| Formula | Space group | Case | measured | Theory | Remark | Result |
|---|---|---|---|---|---|---|
| ordered In0.5Ga0.5Se | - | freestanding sheet, in-plane ε_xx = ε_yy = +4% | - | GGA-PBEsol | - | ionization potential 5.8 eV |
| Ga1 N2 Y1 | P4/mmm | - | - | PET-MAD-S 1.6 (machine-learned potential) | - | formation energy -0.9 eV/atom |
| P | Cmce | under 2 GPa pressure | P (orthorhombic A17 black phosphorus, Cmce) at ambient pressure: highest zone-centre phonon 467 cm⁻¹ (Raman) | DFT-LDA | without LO-TO splitting | highest zone-center phonon 448 cm-1 |
| wurtzite ZnSe | P63mc | - | band gap 2.8 eV (wurtzite, 0 K, direct) | RPBE+D3 | - | theoretical band gap 1.5 eV |
| ordered ZnTe0.5Se0.5 | R-3m | - | - | PET-OMat-S (machine-learned potential) | - | formation energy -0.3 eV/atom |
| GeSiN2O | Cm | +1.5% biaxial strain in the (001) plane | - | GGA-PBE | - | lattice constant a 5.773 Å; lattice constant b 9.337 Å; lattice constant c 5.026 Å; density 3.549 g/cm³; mean distance to the nearest neighbour 1.738 Å; shortest distance from Si to its first shell of neighbours 1.667 Å |
| Ge | I4/mmm | - | Ge (Fd-3m): shear modulus 54.8 GPa, Young's modulus 128 GPa | DFT-LDA | - | shear modulus (Hill average) 37.33 GPa; Young's modulus (Hill average) 94.48 GPa; elastic constant C11 109.7 GPa; elastic constant C12 46.61 GPa; elastic constant C13 38.21 GPa; elastic constant C33 140.2 GPa |
| Co1 Fe1 Ni1 | P3m1 | uniaxially strained by +1.5% along [0001] | - | GGA-PBEsol | - | density of states within about 0.2 eV of the Fermi level 1.229 states/eV per atom; mean Fermi velocity 2.498 10⁵ m/s; spin polarisation near the Fermi level -61.66 %; largest spin moment on one atom 2.358 μB; energy relative to the unstrained cell 2.195 meV/atom; uniaxial stress, positive in tension 5.062 GPa |
| O3 W1 | Pm-3m | - | formation enthalpy -843 kJ/mol (ReO3 type) | GGA-PBE | doubtful: it includes the strain energy of another functional's geometry | formation energy -2.2 eV/atom |
| ordered Sn0.5Ge0.5O2 | P21/c | ε_biax = +0.5% in the (001) plane | - | rigid-ion Morse (force field) | - | energy relative to the unstrained cell 0.769 meV/atom; mean in-plane stress, positive in tension 2.287 GPa |
| Cd2HgZnSe4 | Cm | -1% biaxial strain in the (001) plane | - | GGA-PBE | - | volume 28 Å³/atom |
| RhNiCu | Fmm2 | - | - | DFT-LDA | doubtful: it includes the strain energy of another functional's geometry | formation energy 0.3 eV/atom |
| Zr2S3Se | - | sheet, +1.6% biaxial strain in its plane | - | LDA+SOC | doubtful | hole mass (harmonic mean over directions) 1.443 m_e |
| Ca1 Hf1 S3 | P3m1 | - | - | GGA-PBEsol | - | theoretical band gap 1.1 eV |
| Cu3 Mg1 O4 | Pm | - | - | PET-OMat-S (machine-learned potential) | - | lowest optical phonon at the zone centre (negative if imaginary) 58.33 cm⁻¹ |
| Hf1 N2 Nb1 | P-6m2 | - | - | PET-OMAD-S (machine-learned potential) | - | bulk modulus 265 GPa |
| S2 Zr1 | P-3m1 | - | - | DFT-LDA | - | hole mass (harmonic mean over directions) 0.583 m_e |
| Ca2FeI6 | Fm-3m | - | - | DFT-LDA | - | volume 31 Å³/atom |
| B8 Mn1 Mo1 Zr2 | Pmmm | - | - | AM05 | doubtful: it includes the strain energy of another functional's geometry | formation energy -0.7 eV/atom |
| MgCl2 | Pnnm | - | MgCl2 (R-3m): band gap 9.2 eV | HSEsol | - | theoretical smallest direct gap 6.303 eV |
| Al1 As3 Ga2 | C2221 | - | - | SevenNet-0 (machine-learned potential) | - | shear modulus (Hill average) 28.73 GPa; Young's modulus (Hill average) 74.51 GPa; highest zone-centre vibration of the computed cell 311.9 cm⁻¹; energy relative to the I-4m2 order -2.568 meV/atom; Poisson's ratio (Hill average) 0.296; Vickers hardness (empirical estimate) 4.339 GPa |
| ordered MoSe1.2Te0.8 | P3m1 | - | - | GGA-PBE | doubtful: it includes the strain energy of another functional's geometry | formation energy -0.2 eV/atom |
| ordered AlP0.25As0.75 | Amm2 | [001]–[010] shear strain: +5.4% | - | DFT-LDA | - | lowest optical phonon at the zone centre (negative if imaginary) 73.16 cm⁻¹ |
| Ca1 O3 Ti1 | P4mm | - | Ca1 O3 Ti1 (orthorhombic perovskite, Pnma): smallest direct gap 3.5 eV (Gamma-Gamma, approximate) | r2SCAN+rVV10 | doubtful: it relaxed to a cell whose proportions differ from the given one's by over 8% | theoretical smallest direct gap 3.262 eV |